{"compound": "AgBiS2", "space_group": "R-3m", "method": "r2SCAN+rVV10", "remark": "has imaginary modes; without LO-TO splitting", "highest optical phonon frequency at Γ [1/cm]": 355}
{"compound": "glaserite-type K3LuV2O8", "system": "p-type carriers", "method": "r2SCAN+SOC", "remark": "The holes are so heavy that they may hop rather than move in bands, which the calculation assumes", "thermopower at 300 K for a doping level of 1e+18 cm⁻³ [uV/K]": 782, "thermopower at 300 K for a doping level of 1e+19 cm⁻³ [uV/K]": 583, "thermopower at 300 K for a doping level of 1e+20 cm⁻³ [uV/K]": 385, "thermopower at 300 K for a doping level of 1e+21 cm⁻³ [uV/K]": 189}
{"compound": "CeAgGe", "space_group": "P6_3mc", "system": "at T = 600 K", "method": "r²SCAN", "median mean free path of heat-carrying phonons [nm]": 15, "median group velocity of heat-carrying phonons [km/s]": 2.1, "median τph (heat carriers) [ps]": 5.6}
{"compound": "marcasite-type RuAs2", "space_group": "Pnnm", "system": "at 600 K", "method": "r²SCAN", "phonon thermal conductivity (κph) [W/(m K)]": 17, "lattice thermal conductivity κl in the absence of isotopic disorder [W/(m K)]": 17, "lattice thermal conductivity at a grain size of 100 nm [W/(m K)]": 12, "lattice thermal diffusivity [mm²/s]": 6.9, "CV [MJ/(m³ K)]": 2.40, "heat-capacity-weighted anharmonic phonon linewidth as a percentage of frequency": 0.61}
{"compound": "IO2F", "space_group": "P2_12_12_1", "method": "r2SCAN+rVV10", "remark": "without LO-TO splitting", "highest optical phonon frequency at Γ [1/cm]": 849}
{"compound": "Ni2MnSnO6", "space_group": "R3", "method": "r2SCAN+U and HSE06", "elastic constant C11 [GPa]": 346, "elastic constant C12 [GPa]": 148, "elastic constant C13 [GPa]": 143, "elastic constant C33 [GPa]": 306, "elastic constant C44 [GPa]": 115, "elastic constant C14 [GPa]": -5.3}
{"compound": "Sr2Sb2O2S3", "space_group": "C2/m", "method": "r²SCAN", "calculated Eg [eV]": 1.3, "observed": "Sr2Sb2O2S3 (P21/c): band gap = 2.44 eV (powder, diffuse reflectance)"}
{"compound": "HgCdTe2", "space_group": "Cm", "system": "at T = 300 K", "method": "r2SCAN+rVV10", "median mean free path of heat-carrying phonons [nm]": 6.8, "median group velocity of heat-carrying phonons [km/s]": 1.2, "median τph (heat carriers) [ps]": 5.6}
{"compound": "pyrite-type PdN2", "system": "electron transport", "method": "r2SCAN+SOC", "remark": "The undoped crystal's own electrons and holes change the coefficient by 10 μV/K or more up to 10²⁰ per cm³ at 300 K, up to 10²¹ at 600 K and up to 10²¹ at 900 K, and the second set's often at heavier doping and lower temperature too. Those values, of which some even have their sign reversed, hang on the gap, and on giving electrons and holes the same relaxation time. r2SCAN usually makes a gap too narrow. HSE06 gives these bands a gap of 0.16 eV", "thermopower at 300 K for a doping level of 1e+18 cm⁻³ [uV/K]": 11, "thermopower at 300 K for a doping level of 1e+19 cm⁻³ [uV/K]": -6, "thermopower at 300 K for a doping level of 1e+20 cm⁻³ [uV/K]": -105, "thermopower at 300 K for a doping level of 1e+21 cm⁻³ [uV/K]": -41}
{"compound": "Sr5Ta4O15", "space_group": "P-3c1", "method": "r²SCAN", "root-mean-square displacement of Sr along one axis at 298 K [Å]": 0.085, "root-mean-square displacement of Ta along one axis at 298 K [Å]": 0.056, "root-mean-square displacement of O along one axis at 298 K [Å]": 0.091}
{"compound": "MgAlO(PO4)", "space_group": "P21/c", "system": "at 300 K", "method": "r²SCAN", "intragrain lattice thermal conductivity along a for a grain size of 100 nm [W/(m K)]": 5.1, "κL ∥ b (within one 100 nm grain) [W/(m K)]": 4.9, "lattice thermal conductivity along the c axis within a single 100 nm grain [W/(m K)]": 5.0}
{"compound": "WMoTe4", "space_group": "P-6m2", "system": "at T = 300 K", "method": "r2SCAN+rVV10", "phonon thermal conductivity (κph) [W/(m K)]": 18, "lattice thermal conductivity κl in the absence of isotopic disorder [W/(m K)]": 18, "lattice thermal conductivity at a grain size of 100 nm [W/(m K)]": 8.4, "lattice thermal diffusivity [mm²/s]": 11, "CV [MJ/(m³ K)]": 1.53, "heat-capacity-weighted anharmonic phonon linewidth as a percentage of frequency": 0.37}
{"compound": "CaMg2Se3", "space_group": "Immm", "method": "r²SCAN", "root-mean-square displacement of Ca along one axis at 0 K [Å]": 0.051, "root-mean-square displacement of Mg along one axis at 0 K [Å]": 0.065, "root-mean-square displacement of Se along one axis at 0 K [Å]": 0.043}
{"compound": "quartz-type BAsO4", "method": "HSE06", "high-frequency dielectric constant ε∞": 2.97, "refractive index n": 1.72, "optical anisotropy Δn": 0.035, "sub-gap reflectivity R": 0.070, "electronic polarisability [Å³ per formula unit]": 5.87, "observed": "BAsO4 (tetragonal, I-4): refractive index = 1.68 (at 589 nm)"}
{"compound": "LaSbO4", "space_group": "P2_1/c", "method": "r²SCAN", "strongest IR peak position [1/cm]": 428, "intensity of the strongest infrared line [km/mol]": 863, "total IR intensity [km/mol]": 4672, "highest LO frequency of the IR-active modes [1/cm]": 718}
{"compound": "CuMg2(PO4)2", "space_group": "P-1", "method": "r²SCAN", "root-mean-square displacement of Cu along one axis at 298 K [Å]": 0.080, "root-mean-square displacement of Mg along one axis at 298 K [Å]": 0.081, "root-mean-square displacement of P along one axis at 298 K [Å]": 0.067, "root-mean-square displacement of O along one axis at 298 K [Å]": 0.085}